At the r2SCAN+rVV10 level, AlSnTaO6 [P2_12_12] shows a volume of 10.6 Å3/atom.
In experiments on Ba2CePtO6 (Fm-3m), the volume is 14.86 Å³/atom (diffraction). According to HSE06, Ba2CePtO6 [Fm-3m] has a volume of 14.8 Å3/atom.
According to r2SCAN+rVV10, Ni3InP5 [P2/m] (nonmagnetic calculation) has a volume of 14.6 Å3/atom.
At the r2SCAN level, In3O2 [Cmme] shows a volume of 22.4 Å3/atom.
According to r2SCAN+rVV10, TiVMoSe5 [Pmn2_1] has a volume of 20.4 Å3/atom.
At the r2SCAN level, ScGaO [Pc] shows a volume of 14.1 Å3/atom.
According to r2SCAN, FeZnGa [C2/m] has a volume of 13.5 Å3/atom.
According to r2SCAN+U, La3TiO6 [P2_1/c] has a volume of 14.9 Å3/atom.
At the r2SCAN level, ZnAl2Si2 [P4/mmm] shows a volume of 15.4 Å3/atom.
According to r2SCAN, Na6CaTi7Te14 [P-3] has a volume of 27.1 Å3/atom.
According to r2SCAN+rVV10, La2GeTe4 [Cmcm] has a volume of 30.6 Å3/atom.
At the r2SCAN+rVV10 level, Ni17Ge4Se4 [P4mm] shows a volume of 12.7 Å3/atom.
According to r2SCAN, Na2GaBO4 [P2_1/c] has a volume of 10.6 Å3/atom.
According to r2SCAN, BaMo2O6 [P-1] has a volume of 14.6 Å3/atom.
At the r2SCAN+rVV10 level, Ti3AuSb5 [P-421m] shows a volume of 21.6 Å3/atom.
At the r2SCAN level, PtAs2O6 [P-31m] shows a volume of 10.8 Å3/atom.
At the r2SCAN+U level, AuCrTiMoO6 [P2_1/c] shows a volume of 12.0 Å3/atom.
At the r2SCAN level, Ba3Sb2P4 [P2_1] shows a volume of 31.2 Å3/atom.
At the r2SCAN+rVV10 level, ordered PdSe0.5S0.5 [P2/m] shows a volume of 18.5 Å3/atom.
According to r2SCAN, MgGa2TiO6 [Pna21] has a volume of 10.3 Å3/atom.
At the r2SCAN+rVV10 level, Co3MnSe4 [P-42m] shows a volume of 20.0 Å3/atom.
At the r2SCANh level, Ba12Lu5Bi9O42 [I4/m] shows a volume of 15.6 Å3/atom.
According to r2SCAN+rVV10, PdIn2Se4 [P2_1/c] has a volume of 24.8 Å3/atom.
At the r2SCAN+U+rVV10 level, Zn2MnSnO6 [C2] shows a volume of 11.2 Å3/atom.
At the r2SCAN+U level, NiAl5O6(OH)6 [Pmc2_1] shows a volume of 7.4 Å3/atom.
According to r2SCAN+rVV10, Co2RuSb4 [P21/c] has a volume of 18.8 Å3/atom.
According to r2SCAN+U, NiSi2O5 [Pbcn] has a volume of 11.7 Å3/atom.
According to r2SCAN, In2TaO5 [Cmmm] has a volume of 16.1 Å3/atom.
According to r2SCAN, LuScVFe3 [R3m] has a volume of 15.9 Å3/atom.
In experiments on MnPd (P4/mmm), the volume is 14.84 Å³/atom (diffraction). According to r2SCAN, MnPd [P21/c] has a volume of 14.9 Å3/atom.
At the r2SCAN+rVV10 level, Mo2O5 (molybdenum pentoxide) [C2/c] shows a volume of 11.4 Å3/atom.
At the r2SCAN level, VCr2P3 [P63/mcm] shows a volume of 14.5 Å3/atom.